DFT results

With DFT-PBE, we obtain for Mn3Fe [Pm-3m, #221] (remark: doubtful) a V/N of 10.6 A^3/atom.
With DFT-PBE, we obtain for ordered CsAuI1.5Cl1.5 [Fmm2, #42] (uniaxially strained by +2.4% along [001]) a V/N of 39.8 A^3/atom.
With GFN1-xTB (tight binding), we obtain for Ti2NbVN4 [C2/m] a V/N of 8.2 A^3/atom.
Calculations on CuAu-I-type NiMn (at p = 12 GPa) with DFT (r2SCAN) (remark: doubtful: the run may have ended in a false, metastable or unconverged electronic or spin state) yield a V/N of 11.2 A^3/atom. Experiment gives NiMn (P4/mmm) at ambient pressure a volume of 11.89 Å³/atom (diffraction).